In the lab, Ge (Fd-3m) shows a volume of 22.63 Å³/atom (diffraction). With DFT-LDA, we obtain for 4H-germanium a volume of 23 Å³ per atom.